When KPbIO6 in P312, No. 149 is calculated with r2SCAN, the V/N is 17 A^3/atom.

We ran r²SCAN+U+rVV10 on Mn12F23 in P1, No. 1 and found that its V/N is 13 A^3/atom.

We ran r2SCAN on RbTlO2 in I-42d, No. 122 and found that its V/N is 20 A^3/atom.

We ran PBE on Pd3O4 in Pm-3n, No. 223 and found that its V/N is 13 A^3/atom.

When NaMn2F6 in C2 is calculated with r²SCAN+U, the V/N is 12 A^3/atom.

When LaPtIn in P-62m, No. 189 is calculated with r²SCAN+rVV10, the V/N is 24 A^3/atom.

When PdSbSe in P2_13, No. 198 is calculated with PBE, the V/N is 22 A^3/atom. In the lab, it shows a volume of 21.08 Å³/atom (diffraction).

When InTaCl6 in C2/c, No. 15 is calculated with r²SCAN+rVV10, the V/N is 26 A^3/atom.

When CoRhAs in Pnma is calculated with r2SCAN, the V/N is 13 A^3/atom. In experiments on CoRhAs (Pnma), the volume is 12.99 Å³/atom (diffraction).

When Sr2(BH4)3Cl in Cmcm, No. 63 is calculated with r2SCAN, the V/N is 12 A^3/atom.

When Fe2Cr2O3F6 in R-3c, No. 167 is calculated with r²SCAN+U, the V/N is 12 A^3/atom.

When CsBaLaWO6 in F-43m, No. 216 is calculated with r2SCAN, the V/N is 16 A^3/atom.

When Cs2ZrTe3 in Cmcm, No. 63 is calculated with PBE, the V/N is 47 A^3/atom.

We ran r2SCAN on KSiBO4 in I-4, No. 82 and found that its V/N is 12 A^3/atom.

When TiPtZn2 in F-43m, No. 216 is calculated with r2SCAN, the V/N is 15 A^3/atom.

When YbCuTeF in P4/nmm, No. 129 is calculated with r2SCAN, the V/N is 19 A^3/atom.

When Rh2InPb2 in P6_3/mmc, No. 194 is calculated with r2SCAN, the V/N is 22 A^3/atom.

We ran r2SCAN on FeRh3 in P6_3/mmc, No. 194 and found that its V/N is 13 A^3/atom.

When NaLaReH7 in P-42_1m, No. 113 is calculated with PBEsol, the V/N is 11 A^3/atom.

When Cu2ScO4 in I4_1/a, No. 88 is calculated with r2SCAN, the V/N is 10 A^3/atom.

We ran r²SCAN+rVV10 on Cs2Pb3S4 in Ibam, No. 72 and found that its V/N is 35 A^3/atom.

When CeRu5Al4 in C2/m, No. 12 (spin-unpolarized) is calculated with r2SCAN, the V/N is 14 A^3/atom.

When Ba3Al2O5Cl2 in I4/mmm, No. 139 is calculated with r2SCAN, the V/N is 17 A^3/atom.

We ran r2SCAN on BiCdF6 in R-3, No. 148 and found that its V/N is 18 A^3/atom.